Calculated properties

At the r2SCAN level, Na2LiAsSe4 (I-4) shows a CBM effective mass of 0.76 m_e.

According to LDA, InB4NP4 (R3m, #160) has a cell volume per atom of 12.2 A^3/atom.

At the LDA level, KAgF6 (R-3m, #166) (pressurized to 6 GPa) shows a static k value of 5.3.

At the PET-OMat-S (machine-learned potential) level, rocksalt tin(II) selenide shows a cell volume per atom of 27.8 A^3/atom. Measurements on it find a volume of 27.27 Å³/atom (diffraction).

According to LDA, Mg2ZnCd3Se3Te3 (Cm, #8) (remark: doubtful: it includes the strain energy of another functional's geometry) has an enthalpy of mixing ΔH_mix from the R3m end members MgCdSeTe and ZnCdSeTe of 1.024 meV per atom.

At the r2SCAN-L level, MnRhPtSn (F-43m, #216) shows a magnetization M of 1.11 μB/atom.

According to r2SCAN-L, Ta3Nb3CN2 (P3m1, #156) has a near-Fermi-level density of states (DOS, window half-width ≈ 0.2 eV) of 0.432 states/eV per atom.

At the SCAN level, RuW2N3 (R32, #155) (remark: doubtful: it includes the strain energy of another functional's geometry) shows an E_f of 0.10 eV/atom.

According to r2SCAN, SnGeSi4 (I-4m2) (+1.2% shear strain between [110] and [001]) (remark: without LO-TO splitting) has a highest phonon wavenumber at q = 0 (without LO–TO splitting) of 467 cm^-1.

At the r2SCAN+rVV10 level, BeHg4S3Te2 (R3m, #160) shows an E_f of -0.24 eV/atom.

According to r2SCAN+rVV10, Hf2ZrSe4Te2 (P3m1, #156) (pressurized to 2 GPa) has a theoretical electronic band gap of 0.00 eV.

At the PET-OMat-S (machine-learned potential) level, GaBAs2 (R3m, #160) shows a cell volume per atom of 18.7 A^3/atom.

According to r2SCAN, CaY2Au3 (P4/mmm, #123) has a lattice parameter a of 3.591 Å, a unit-cell edge length c of 10.84 Å, a ρ_calc of 9.610 g/cm^3, a mean nearest-neighbour distance of 3.072 Å and an average distance from Au to its 13 nearest neighbors of 3.285 Å.

At the r2SCAN+rVV10 level, 1T-palladium disulfide shows a near-Fermi-level density of states (DOS, window half-width ≈ 0.2 eV) of 0.274 states/eV per atom and an average Fermi velocity of 3.790 10⁵ m/s.

According to r2SCAN+SOC, Sn5Si2C (P3m1, #156) has a cell volume per atom of 26.2 A^3/atom.

At the MACE-MPA-0 (machine-learned potential) level, Mg4ZnS4Te (I-4) shows a cell volume per atom of 24.4 A^3/atom.

At the HSE06 level, TiMo3B4 (Pmm2, #25) shows a cell volume per atom of 10.1 A^3/atom.

At the HSE06 level, Ag4I3Cl (Pm-3m) shows a theoretical electronic band gap of 1.44 eV.

At the PBEsol level, delafossite silver aluminum oxide (R-3m, #166) (under biaxial strain of +1.6% in the (10-10) plane) shows a lowest q = 0 optical phonon frequency ν_opt (minus sign if imaginary) of 101.5 cm^-1, a mean high-frequency relative permittivity of 6.067 and a n∞ (orientational average) of 2.463.

According to PBEsol0, BaYSe2F (P4/mmm, #123) has a theoretical lowest direct band-gap energy E_dir of 3.299 eV.

At the PBEsol level, NbCu2 (I4/mmm) shows a bulk modulus K of 175 GPa.

At the PET-OMAD-S (machine-learned potential) level, NiPd3In4 (Im-3m, #229) shows a modulus of rigidity (Hill average) of 36.17 GPa, a Young's modulus (Voigt–Reuss–Hill average) of 99.22 GPa, a maximum zone-centre phonon frequency ω_max of the modelled cell of 189.8 cm^-1, an enthalpy of mixing ΔH_mix from the Pm-3m end members PdIn and NiIn of 16.93 meV per atom, a Voigt-Reuss-Hill Poisson ratio ν_VRH of 0.372 and a vL (polycrystal) of 4.119 km s⁻¹.

At the vdW-DF2 level, hexagonal yttrium indium oxide (P6_3cm, #185) shows a theoretical electronic band gap of 1.84 eV. When YInO3 (P63cm) is measured, the band gap is 3.8 eV (powder, diffuse reflectance edge).

At the PBEsol+D3(BJ)+SOC level, AgInS2 (R3m) shows a near-Fermi-level density of states (DOS, window half-width ≈ 0.2 eV) of 0.171 states/eV per atom and an average Fermi velocity of 2.605 10⁵ m/s.

At the PBEsol level, ordered Hf0.5Ti0.5N (I4_1/amd, #141) shows a lowest q = 0 optical phonon frequency ν_opt (minus sign if imaginary) of 137.8 cm^-1, a ρab (phonon-limited, 300 K) of 19.53 uOhm cm, a c-axis electron-phonon resistivity at 300 K of 23.25 uOhm cm, an EPC constant λ of 0.854 and a mean free path of electrons at 300 K of 3.449 nm.

At the PBEsol level, LaY2ZrO (P4/mmm, #123) shows an in-plane ρλ product of 16.05 10⁻¹⁶ Ω m², a ρ0 × λ (∥ c) of 12.10 10⁻¹⁶ Ω m², a Voigt-Reuss-Hill Poisson ratio ν_VRH of 0.256, a vL (polycrystal) of 4.715 km s⁻¹, a speed of sound (shear waves, polycrystal) of 2.702 km s⁻¹ and an elastic-constant Debye temperature TD of 315.4 K.

According to HSE06, BeAg2SnTe3Se (P1, #1) has an E_f of -0.34 eV/atom.

At the HISS level, γ-magnesium orthogermanate ([001] axis strained uniaxially by +3%) shows a theoretical electronic band gap of 6.48 eV. In the lab, Mg2GeO4 (spinel, Fd-3m) shows an optical gap of 5.1 eV (film, spectroscopic ellipsometry).

At the AM05 level, Sc3P2Se (Immm, #71) shows an E_f of -1.68 eV/atom.

According to r2SCAN, HfFe5 (F-43m, #216) has a near-Fermi-level density of states (DOS, window half-width ≈ 0.2 eV) of 0.366 states/eV per atom, a spin polarisation near the Fermi level of -26.86 % and a largest single-site spin moment (m_max) of 3.037 Bohr magnetons.

According to HSE12, In4PN2Sb (P-4m2, #115) (remark: without LO-TO splitting) has a highest phonon wavenumber at q = 0 (without LO–TO splitting) of 471 cm^-1.

According to r2SCAN, LiIrTe2 (R-3m, #166) has an E_f of -0.51 eV/atom.